Calculated properties

According to N12-SX, Y substituting for Sc in Sc2MnS4 [I41/amd] (1 in 8) (remark: not the ground state) has a computed widest gap near the Fermi level of 1.603 eV, a computed gap between filled and empty levels of 1.603 eV, a net spin moment of the cell of 20 μB and a largest spin moment on one atom of 4.282 μB.
At the LAK level, SrCaMgPSb [Cmc21] shows a computed widest gap near the Fermi level of 1.331 eV and a computed gap between filled and empty levels of 1.331 eV.
At the hybrid DFT (HSE06) level, Fe_Zn in cubic ZnO2 (Fe doping level: 25%) shows a computed widest gap near the Fermi level of 0.581 eV, a computed gap between filled and empty levels of 0.581 eV, a net spin moment of the cell of 0.000 μB and a largest spin moment on one atom of 2.760 μB. When ZnO2 (Pa-3) is measured, the band gap is 4.6 eV (nanostructure, optical absorption).
At the r²SCAN+rVV10 level, Cd_Ga (site 2 of 4) in 4H-GaSe (Cd doping level: 12.5%) shows a computed widest gap near the Fermi level of 0.773 eV and a computed gap between filled and empty levels of 0.000 eV. As measured, GaSe (P63mc) has a band gap of 2.3 eV (film, 3 layers, 77 K, scanning tunnelling spectroscopy).
According to DSH, neutral O_i in indium gallium aluminum nitride (In2Ga2AlN5) [Cm] (30-atom supercell) has a computed widest gap near the Fermi level of 2.388 eV and a computed gap between filled and empty levels of 2.388 eV.
At the PBEsol+U level, Mo_Si in Mg2SiO4 [P-3m1] (site fraction 1/6) (remark: doubtful) shows a computed widest gap near the Fermi level of 2.325 eV. Experimentally, undoped Mg2SiO4 (forsterite, Pnma) has a band gap of 8.4 eV (single crystal).
According to hybrid DFT (HSE06), Ti_Ga in gallium telluride (Ga2Te3) [I41md] (site fraction 1/12) (remark: doubtful) has a computed widest gap near the Fermi level of 1.587 eV and a computed gap between filled and empty levels of 1.587 eV. Measurements on undoped Ga2Te3 (F-43m) find a band gap of 1.1 eV (298 K).
At the RS-DDH level, Hf_Zr in ZrSiO4 [I41/amd] (site fraction 1/8) shows a computed widest gap near the Fermi level of 7.301 eV and a computed gap between filled and empty levels of 7.301 eV. In experiments on undoped ZrSiO4 (body-centred tetragonal, I41/amd), the band gap is 6.5 eV (approximate).
According to DD-r²SCANH, a neutral O vacancy (site 2 of 4) in AsNbO4 [Pc] (24-atom cell) has a computed widest gap near the Fermi level of 1.841 eV and a computed gap between filled and empty levels of 1.836 eV.
According to hybrid DFT (HSE06), neutral Te_i in Pb7S3Se3Te [P1] (28-atom supercell) has a computed widest gap near the Fermi level of 0.697 eV and a computed gap between filled and empty levels of 0.697 eV.
According to M05-2X, silver indium gallium selenide (Ag3In2GaSe6) [C2] has a computed widest gap near the Fermi level of 3.692 eV and a computed gap between filled and empty levels of 3.692 eV.
At the SOGGA level, a 2D slab of InGaSSe shows a computed widest gap near the Fermi level of 1.306 eV and a computed gap between filled and empty levels of 1.306 eV.
According to HLE17, K_Y in zircon-type YVO4 (site fraction 1/6) has a computed widest gap near the Fermi level of 2.687 eV and a computed gap between filled and empty levels of 0.000 eV. As measured, undoped YVO4 (I41/amd) has an optical gap of 4.0 eV (approximate absorption edge).
At the r²SCAN+D3(BJ) level, cation-ordered rock-salt Li3NbO4 shows a computed widest gap near the Fermi level of 4.461 eV and a computed gap between filled and empty levels of 4.461 eV.
At the DD-r²SCANH level, neutral Mo_i in molybdenum iodide (MoI3) [Pmmn] (32-atom supercell) shows a computed widest gap near the Fermi level of 1.918 eV, a computed gap between filled and empty levels of 1.918 eV, a net spin moment of the cell of 0.000 μB and a largest spin moment on one atom of 2.401 μB.
According to ωB97X, yttrium niobium oxide (Y3NbO7) [C2221] has a computed widest gap near the Fermi level of 9.546 eV and a computed gap between filled and empty levels of 9.546 eV.
According to hybrid DFT (HSE06), neutral v_Te (site 3 of 3) in magnesium mercury telluride (MgHg3Te4) [Pmn21] (32-atom supercell) has a computed widest gap near the Fermi level of 1.279 eV and a computed gap between filled and empty levels of 1.279 eV.
According to HSE12s, Co substituting for Fe in FeF3 [I41/amd] (1 in 8) has a computed widest gap near the Fermi level of 5.070 eV, a computed gap between filled and empty levels of 5.070 eV, a net spin moment of the cell of 1 μB and a largest spin moment on one atom of 4.369 μB.
At the hybrid DFT (HSE06) level, Ag substituting for Cu (site 2 of 2) in Cu3TaSe2Te2 [Cmm2] (1 in 12) shows a computed widest gap near the Fermi level of 1.914 eV and a computed gap between filled and empty levels of 1.914 eV.
According to BEEF-vdW, I_Se (next to 3 Hf) in Hf2ZrS4Se2 [P3m1] (site fraction 1/8) has a computed widest gap near the Fermi level of 0.408 eV and a computed gap between filled and empty levels of 0.000 eV.
At the hybrid DFT (HSE06) level, Al_Ga (next to 1 Ga, 1 S and 2 Te) in a sheet of Ga3TeSeS (Al doping level: 5.56%) shows a computed widest gap near the Fermi level of 2.284 eV and a computed gap between filled and empty levels of 2.284 eV.
According to DFT (r2SCAN), In2F3 [P-1] has a computed widest gap near the Fermi level of 0.437 eV and a computed gap between filled and empty levels of 0.437 eV.
At the TASK level, Ir_In (site 2 of 2) in γ-InSe [R3m] (site fraction 1/14) shows a computed widest gap near the Fermi level of 0.821 eV and a computed gap between filled and empty levels of 0.821 eV. When undoped InSe (γ, R3m) is measured, the band gap is 1.25 eV (single crystal, 298 K, PL peak energy, exfoliated multilayer flake about 20 nm thick, photoluminescence).
At the DFT (r2SCAN) level, neutral Ti_Th in thorium zirconium titanium oxide (ThZrTiO6) [Cm] (36-atom supercell) shows a computed widest gap near the Fermi level of 3.596 eV and a computed gap between filled and empty levels of 3.596 eV.